Calculated properties

| Compound | Space group | Case | Theory | Result | measured |
|---|---|---|---|---|---|
| rhombohedral BaSnF6 | R-3, no. 148 | substitutional In impurity at the Sn site, 1 in 4 | PBEsol | cell length a 6.225 Å; c 15.87 Å; mean dopant–neighbour distance over the 6 closest atoms 2.063 Å; relative change in volume per atom 1.149 % | - |
| chalcopyrite CdGeAs2 | I-42d | - | PBEsol | cell length a 5.944 Å; c 11.31 Å; D_calc 5.567 g/cm³; mean nearest-neighbour distance 2.492 Å; closest atom–atom distance 2.448 Å | a = 5.949 Å, density = 5.6 g/cm³ (chalcopyrite, 298 K, crystalline) |
| ferroelectric LiNbO3 | R3c | W substituting for Nb, 1 in 8 | PBE | cell length a 5.188 Å; c 13.93 Å; mean dopant–neighbour distance over the 3 closest atoms 1.921 Å; relative change in volume per atom -0.448 % | - |
| monoclinic In6Te2Se3S | Cm, no. 8 | - | PBE+D3(BJ) | cell length a 17.09 Å; lattice parameter b 4.095 Å; c 12.56 Å; D_calc 5.485 g/cm³; mean nearest-neighbour distance 2.659 Å; β angle of the conventional unit cell 123.3 ° | - |
| tetragonal Sc2AlN3 | I4/mmm, no. 139 | - | PBE | cell length a 3.125 Å; c 13.06 Å; D_calc 4.137 g/cm³; mean nearest-neighbour distance 2.101 Å; closest atom–atom distance 2.080 Å | - |
| beta-Si3N4 | - | substitutional O impurity at the N site (site 1 of 2), 1 in 16 | PBEsol | cell length a 7.580 Å; c 2.968 Å; mean dopant–neighbour distance over the 3 closest atoms 1.802 Å; relative change in volume per atom 0.647 % | - |
| trigonal TaWSe2Te2 | P3m1, no. 156 | - | rev-vdW-DF2 | cell length a 3.488 Å; c 13.54 Å | - |
| marcasite-type CuSe2 | - | - | PBEsol | cell length a 4.985 Å; lattice parameter b 6.100 Å; c 3.721 Å | a = 5.023, b = 6.196, c = 3.747 Å (on the paper's own axes) |
| Bi4SeS | P-3m1 | Cl substituting for S, 1 in 6 | PBE+D3(BJ) | cell length a 4.166 Å; c 23.73 Å; mean dopant–neighbour distance over the 3 closest atoms 3.006 Å; relative change in volume per atom 1.764 % | - |
| zinc blende GaP | F-43m, no. 216 | - | PBE | cell length a 5.506 Å | a = 5.45 Å (300 K) |
| trigonal In3P2As | P-3m1, no. 164 | substitutional Cd impurity at the In site (next to 3 As and 3 P), 16.7% Cd | r2SCAN | cell length a 3.907 Å; c 9.710 Å; mean dopant–neighbour distance over the 6 closest atoms 2.803 Å; relative change in volume per atom -0.448 % | - |
| trigonal PbSiGe2 | P3m1, no. 156 | - | PBEsol | cell length a 4.168 Å; c 6.918 Å; D_calc 6.072 g/cm³; mean nearest-neighbour distance 2.491 Å; closest atom–atom distance 2.413 Å | - |
| LiPbOI | C2/m | - | PBE | cell length a 14.46 Å; lattice parameter b 4.096 Å; c 8.592 Å | - |
| Mo3TlSe3 | P63/m | In substituting for Tl, 1 in 4 | PBEsol | cell length a 8.846 Å; c 4.472 Å; mean dopant–neighbour distance over the 12 closest atoms 3.453 Å; relative change in volume per atom -0.682 % | - |
| tetragonal ordered AlAs0.25Sb0.75 | I-42m, no. 121 | - | r2SCAN | cell length a 6.057 Å; c 12.10 Å | - |
| cubic La2Pt2O7 | Fd-3m, no. 227 | substitutional Sc impurity at the La site, 1 in 8 | PBEsol | cell length a 10.40 Å; mean dopant–neighbour distance over the 8 closest atoms 2.322 Å; relative change in volume per atom -2.264 % | - |